Simulation summary

[Stillinger-Weber (force field)] ZnS (space group P6_3mc, hexagonal), -2% biaxial strain in the (0001) plane: volume = 19.4 Å³/atom; vs observed: unstrained ZnS (16-layer polytype, P63mc): volume 19.78 Å³/atom (diffraction)
[PBE] SnSiO4 (space group F222, orthorhombic): volume = 17.8 Å³/atom
[MACE-MPA-0 (machine-learned potential)] IrCoNiSi6 (space group I4mm), at 12 GPa: volume = 13.2 Å³/atom
[PBEsol] HgBa2Ca2Zn3O8 (space group P4/mmm, tetragonal), +1.6% uniaxial strain along [100]: volume = 15.0 Å³/atom
[PBEsol] Cs6OBr4 (space group R-3c): volume = 41.4 Å³/atom
[SCAN] GeTiO4 (space group Cmmm, orthorhombic): volume = 9.9 Å³/atom
[r2SCAN] KSrWNbO6 (space group F-43m): volume = 12.7 Å³/atom
[PBE+D3(BJ)] Al4TeSeS2 (space group P3m1, trigonal), +0.5% biaxial strain in the (0001) plane: volume = 24.4 Å³/atom
[PET-OMAD-S (machine-learned potential)] In3GaO6 (space group R3, rhombohedral), -1.2% biaxial strain in the (0001) plane: volume = 11.8 Å³/atom
[PBEsol] TiSi (space group Cmmm), +0.8% biaxial strain in the (010) plane: volume = 14.2 Å³/atom
[SevenNet-0 (machine-learned potential)] Ir5Ge2Si3 (space group P4/mmm, tetragonal): volume = 14.7 Å³/atom
[PET-MAD-S 1.6 (machine-learned potential)] LaAl2Ge2 (space group P-3m1, trigonal), -1.5% biaxial strain in the (0001) plane: volume = 22.0 Å³/atom; vs observed: unstrained LaAl2Ge2 (P-3m1): volume 22.43 Å³/atom (diffraction)
[PET-MAD-S 1.6 (machine-learned potential)] BAlN2 (space group P3m1, trigonal): volume = 8.2 Å³/atom
[PBEsol] LaScTa2Se8 (space group Cm, monoclinic): volume = 26.9 Å³/atom
[PBE] Ga5P2As3 (space group I-4m2, tetragonal), +0.5% uniaxial strain along [100]: volume = 22.6 Å³/atom
[PBEsol] HfGeO4 (space group Cmmm), -1.6% biaxial strain in the (010) plane: volume = 10.6 Å³/atom; vs observed: unstrained HfGeO4 (I41/a): volume 10.34 Å³/atom (diffraction)